At the r2SCAN level, GdNi in Cmcm shows a volume per atom of 20.4 A^3/atom. In the lab, it shows a volume of 20.66 Å³/atom (diffraction).
At the r2SCAN level, the (11-20) surface of Hf2Pt5Au in P-62m shows an E_surf of 1.74 J/m2.
At the r2SCAN level, La2CuNbO6 in P21/c shows a formation energy of -2.98 eV per atom.
According to r2SCAN, monoclinic La3Cr2N6 (lanthanum chromium nitride) in C2/m has a net magnetic moment μ of 0.11 μ_B/atom.